First-principles data

Q: What does PBE+D3(BJ) give for InSb3Te6 (Cm)?
A: The average volume per atom is 31.1 Å³ per atom.

Task: estimate the r²SCAN result for TaNbMo2As8 (Cm).
Answer: average volume per atom 17.6 Å³ per atom

Q: What does MACE-MPA-0+D3(BJ) (machine-learned potential) give for zircon (ZrSiO4)?
A: The average volume per atom is 11.2 Å³ per atom.
When it is measured, the volume is 10.97 Å³/atom (diffraction).

Task: estimate the GGA-PBE result for ordered Ga0.5Al0.5P (P-4m2).
Answer: average volume per atom 20.9 Å³ per atom

Q: What does LDA give for Li2N2S5O (C2)?
A: The average volume per atom is 14.6 Å³ per atom.

Task: estimate the PET-OMat-S+D3(BJ) (machine-learned potential) result for cubic SrTiO3.
Answer: average volume per atom 12.0 Å³ per atom
In the lab, SrTiO3 (Pm-3m) shows a volume of 11.91 Å³/atom (diffraction).

Q: What does MACE-MPA-0 (machine-learned potential) give for Ir2Pd3 (Immm)?
A: The average volume per atom is 14.8 Å³ per atom.

Task: estimate the GFN1-xTB (tight binding) result for W2ReMoS7Se (Pm) (remark: doubtful: it relaxed to a cell whose proportions differ from the given one's by over 8%).
Answer: average volume per atom 17.2 Å³ per atom

Q: What does r²SCAN give for Ba (Im-3m)?
A: The average volume per atom is 64.9 Å³ per atom.
In the lab, Ba (Im-3m) shows a volume of 62.50 Å³/atom (5 K, diffraction).

Task: estimate the MACE-MPA-0 (machine-learned potential) result for CsKO (F-43m).
Answer: average volume per atom 27.2 Å³ per atom

Task: estimate the GGA-PBE result for CuPt-ordered In0.5Ga0.5As.
Answer: average volume per atom 26.7 Å³ per atom

Q: What does GGA-PBEsol give for ordered Cs0.5K0.5GeI3 (R3m)?
A: The average volume per atom is 40.4 Å³ per atom.

Task: estimate the GGA-PBEsol result for the Au-Cu-In compound Au3CuIn2 (P4mm).
Answer: average volume per atom 17.7 Å³ per atom

Task: estimate the GGA-PBEsol result for SrCa3As2H2 (Fmmm).
Answer: average volume per atom 22.4 Å³ per atom

Q: What does PET-OMAD-S (machine-learned potential) give for ordered PbTe0.75Se0.25 (Pm-3m)?
A: The average volume per atom is 32.3 Å³ per atom.

Q: What does PET-MAD-S 1.6 (machine-learned potential) give for the Li-Ag compound LiAg (I41/amd)?
A: The average volume per atom is 16.5 Å³ per atom.
As measured, LiAg (Pm-3m) has a volume of 15.90 Å³/atom (diffraction).

Task: estimate the PET-OMat-S (machine-learned potential) result for Bi2FeRuO6 (R3).
Answer: average volume per atom 13.2 Å³ per atom

Q: What does GGA-PBE give for NaCl-type TlBr?
A: The average volume per atom is 38.5 Å³ per atom.
In the lab, TlBr (Pm-3m) shows a volume of 31.52 Å³/atom (diffraction).

Q: What does EAM (force field) give for Co4NiCu (Cm)?
A: The average volume per atom is 11.2 Å³ per atom.

Task: estimate the GGA-PBEsol result for Ca3MgSe4 (Pm-3m).
Answer: average volume per atom 24.2 Å³ per atom

Q: What does GGA-PBE give for yttrium lutetium aluminum oxide (YLuAl2O6) (R32)?
A: The average volume per atom is 10.2 Å³ per atom.

Task: estimate the PBEsol+U result for thallium titanium fluoride (Tl2TiF6) (P-3m1).
Answer: average volume per atom 15.9 Å³ per atom

Q: What does GGA-PBEsol give for B3 MgO?
A: The average volume per atom is 11.9 Å³ per atom.
Experimentally, MgO (Fm-3m) has a volume of 9.35 Å³/atom (300 K, diffraction).

Task: estimate the SevenNet-l3i5 (machine-learned potential) result for strontium iridium oxide (SrIrO3) (Cmcm).
Answer: average volume per atom 12.7 Å³ per atom